| Crystal | Symmetry | Case | experimental value | Method | Remark | Result |
|---|---|---|---|---|---|---|
| ZnIn2Se4 | Fmm2 | - | ZnIn2Se4 (defect chalcopyrite, I-4): density 5.44 g/cm³ | PBEsol | - | ρ$_{calc}$ 5.440 g/cm³; average nearest-neighbour interatomic distance 2.503 Å |
| AlB$_{7}$N$_{8}$ | No. 42 | external pressure of 1 GPa | - | PBE+D3(BJ) | - | orientationally averaged effective hole mass (harmonic average) 1.293 mₑ |
| Li2SiO3 | Cmc21 | -2.4% biaxial strain in the (100) plane, other dimensions held | - | PBE | - | orientationally averaged effective hole mass (harmonic average) 2.183 mₑ |
| dyscrasite (Ag$_{3}$Sb) | No. 25 | under uniaxial strain of +1.6% in the [100] direction, other dimensions fixed | unstrained Ag3Sb (phase not stated): band gap 0 eV (metallic, no gap) | LDA | - | theoretical band-gap energy 0.0 eV |
| Ge$_{2}$Ga$_{2}$Te$_{5}$ | No. 164 | - | - | LDA | - | cell volume per atom 26 Å3/atom |
| SnS$_{2}$ | - | ultrathin sheet, uniaxially strained by -1.6% along a shortest lattice vector | - | PBE | - | IP 6.7 eV |
| Ca3Mn7BC | P-3m1 | - | - | PBE | - | formation enthalpy 0.2 eV atom⁻¹ |
| InGa$_{2}$AlS$_{6}$ | No. 146 | - | - | revPBE+D3(BJ) | - | formation enthalpy -0.9 eV atom⁻¹ |
| zinc-blende ZnS | F-43m | - | volume 19.09 Å³/atom (diffraction) | PBE | - | cell volume per atom 20 Å3/atom |
| WS2 | - | sheet, -2% biaxial strain in its plane | - | r2SCAN | - | electron affinity (EA) 3.7 eV |
| ZrSnS$_{4}$ | No. 10 | external pressure of 1.5 GPa | - | PET-MAD-S 1.6+D3(BJ) (machine-learned potential) | - | cell volume per atom 22 Å3/atom |
| InN | No. 216 | -3% (001) biaxial strain | InN (F-43m): highest zone-centre phonon 457 cm⁻¹ (film, Raman scattering) | GFN1-xTB (tight binding) | without LO-TO splitting | ω$_{max}$(Γ) 438 1/cm |
| ReMoTe$_{4}$ | - | ultrathin sheet | - | rev-vdW-DF2 | - | theoretical band-gap energy 0.0 eV |
| PbO | - | sheet, +1% biaxial strain in its plane | - | PBE | - | strain energy 0.907 meV atom⁻¹; average in-plane stress (tensile positive) 0.502 N/m |
| Cu2GaAlO4 | P-3m1 | +3% biaxial strain in the (0001) plane | - | MACE-MPA-0 (machine-learned potential) | without LO-TO splitting | ω$_{max}$(Γ) 710 1/cm |
| RuCo$_{2}$NiSi$_{8}$ | No. 47 | +1.5% (001) biaxial strain | - | GFN1-xTB (tight binding) | - | cell volume per atom 15 Å3/atom |
| Ni3Pt | Pm-3m | on the lattice of Ni3Fe | - | r2SCAN | doubtful | compression modulus 348 GPa |
| Nb$_{2}$CrSe$_{4}$ | No. 12 | - | volume 19.17 Å³/atom (diffraction) | PBEsol | doubtful | cell volume per atom 18 Å3/atom |
| BaCaLuAsO$_{6}$ | No. 131 | +2% (001) biaxial strain, out-of-plane dimension fixed | - | PBE | - | average nearest-neighbour interatomic distance 2.115 Å; shortest As–neighbor distance in the first coordination shell 1.863 Å; maximum first-shell As–neighbour separation r$_{max}$ 1.908 Å |
| Ta$_{2}$MoVC$_{4}$ | No. 12 | - | - | r2SCAN | - | density of electronic states g(E) within roughly 0.2 eV on either side of the Fermi level 0.358 states/eV per atom |
| monoclinic Ba$_{2}$BiTaO$_{6}$ | - | - | - | PBEsol | - | ρ$_{calc}$ 8.061 g/cm³; average nearest-neighbour interatomic distance 2.169 Å; a-axis lattice constant 10.43 Å; b-axis lattice constant 6.026 Å; c-axis length 6.103 Å; conventional unit-cell parameter β 125.2 ° |
| wurtzite CdS | P63mc | at 3 GPa | CdS (P63mc) at ambient pressure: volume 25.12 Å³/atom (diffraction) | PBEsol | - | cell volume per atom 24 Å3/atom |
| MoSSe | - | ultrathin sheet | - | PBE0@PBE | doubtful | electron affinity (EA) 3.8 eV |
| AgZnN | No. 194 | - | - | PBE | - | cell volume per atom 14 Å3/atom |